DFT results

Fe2O3 (R-3c), F substituting for O, 16.7% F by r²SCAN+rVV10 (remark: doubtful: the cells may be in different spin or electronic states, so their differences needn't come from the stated change) → net magnetic moment of the simulation cell (spin only) 19 Bohr magnetons
intermetallic Pd4Cu3In2(001) slab (C2/m, no. 12), 15.9 Å film by HSE06 hybrid DFT → WF 4.26 eV
TiBiAl2O6 (titanium bismuth aluminum oxide) (R3, no. 146), Zr on the Ti site (Zr_Ti), 1 in 4 by vdW-DF2 → density of electronic states g(E) within roughly 0.4 eV on either side of the Fermi level 0.242 states/eV per atom, DOS spin polarization near EF 88.67 %, net magnetic moment of the simulation cell (spin only) 3.999 Bohr magnetons, maximum local spin moment 1.131 Bohr magnetons
CuCoS2 (copper cobalt sulfide), slab model of the (11-20) surface, about 12 Å thick (on the ordered crystal's own axes), with Ni for the outermost Co by DFT (PBEsol) → computed band gap 0.00 eV
gupeiite (triiron silicide), Mo on the Fe site (Mo_Fe) (next to 8 Fe), 1 in 24 by DFT (PBEsol) → density of electronic states g(E) within roughly 0.4 eV on either side of the Fermi level 0.839 states/eV per atom, DOS spin polarization near EF 30.36 %, net magnetic moment of the simulation cell (spin only) 30.97 Bohr magnetons, maximum local spin moment 2.538 Bohr magnetons
ZrMo2VS8 (zirconium molybdenum vanadium sulfide) (Pmm2, no. 25), Cl on the S site (Cl_S) (next to 2 Mo and 1 V), 1 in 16 by HSE06+D3(BJ) → density of electronic states g(E) within roughly 0.4 eV on either side of the Fermi level 0.247 states/eV per atom
intermetallic Mg3YRhNi7 (Cm, no. 8) by r2SCAN meta-GGA → lattice constant a 8.367 angstrom, b-axis lattice constant 4.831 angstrom, unit cell dimension c 8.628 angstrom
BaCuAs (I41md), Sb substituting for As, 1 in 10 by r2SCAN meta-GGA → energy of substitution 0.34 eV
intermetallic Au5Cu3Ni (Fmm2, no. 42) by EAM (force field) → volume 14.7 A^3/atom
Sr2InTaO6 (strontium indium tantalum oxide) (C2/m, no. 12) by HSE06 hybrid DFT → computed widest DOS gap near the Fermi level EF 5.679 eV, computed HOMO-LUMO energy gap ΔEHL 5.679 eV [experiment: Sr2InTaO6 (P21/c): band gap = 3.84 eV (powder, diffuse reflectance)]
V2AlC (vanadium aluminum carbide) (R3m, no. 160), (11-20)-oriented surface, 7.2 Å film by DFT (PBEsol) → surface energy 3.17 J/m2
CdAt2 (R-3m, no. 166), two-dimensional (2D) nanosheet, 1 layer by rVV10 → direction-averaged hole mass mh (harmonic mean) 0.570 m0
AuGaSe2 (gold gallium selenide) (I-42m, no. 121), (101)-oriented surface, 5.1 Å film by WC (remark: doubtful: it includes the strain energy of another functional's geometry) → surface energy 0.34 J/m2
Sr2CN2F2 (P-3m1) by SevenNet-l3i5+D3(BJ) (machine-learned potential) → K0 54 GPa
intermetallic CoNi2Sn4 (R-3m, no. 166), Al on the Ni site (Al_Ni), 25% Al by DFT-LDA → density of electronic states g(E) within roughly 0.4 eV on either side of the Fermi level 0.575 states/eV per atom
W3Mo2Ni (Amm2), (010) surface, 8.1 Å film by HISS → density of electronic states g(E) within roughly 0.2 eV on either side of the Fermi level 0.502 states/eV per atom
MoRu6Al5 (Immm) by r2SCAN meta-GGA → lattice constant a 4.252 angstrom, b-axis lattice constant 6.003 angstrom, unit cell dimension c 12.72 angstrom
ordered Hf0.5Ti0.5Ge0.25Si1.75 (C2, no. 5), Zn on the Ge site (Zn_Ge), 1 in 4 by rev-vdW-DF2 → density of electronic states g(E) within roughly 0.4 eV on either side of the Fermi level 0.381 states/eV per atom
Cu4O3 (copper oxide) (I4_1/amd, no. 141), Cl on the O site (Cl_O) (site 1 of 2), 1 in 12 by DFT (PBEsol) (remark: doubtful: it relaxed to a cell whose proportions differ from the given one's by over 8%) → density of electronic states g(E) within roughly 0.4 eV on either side of the Fermi level 0.489 states/eV per atom, DOS spin polarization near EF -6.12 %, net magnetic moment of the simulation cell (spin only) 0.796 Bohr magnetons, maximum local spin moment 0.138 Bohr magnetons
intermetallic Y2PdCuAl4(010) slab (Amm2, no. 38), 10.6 Å film by DFT (PBEsol) → surface energy 1.62 J/m2
Zr2AgAl (I4/mmm), (100) surface, 8.6 Å film by r2SCAN meta-GGA → surface energy 1.63 J/m2
Hf2S3Se, neutral Se vacancy (site 2 of 2) in a sheet, 36-atom cell by r2SCAN meta-GGA → WF 4.80 eV
eulytine-type bismuth germanate, Ta on the Bi site (Ta_Bi), 1 in 8 by DFT-LDA (remark: doubtful: the moment doesn't fit the electron count, so bands are partly filled on this k-mesh) → net magnetic moment of the simulation cell (spin only) 0.665 Bohr magnetons, maximum local spin moment 0.113 Bohr magnetons
NiSnO3 (R3c), Cu substituting for Ni, 1 in 8 by DFT (PBEsol) → energy of substitution 0.51 eV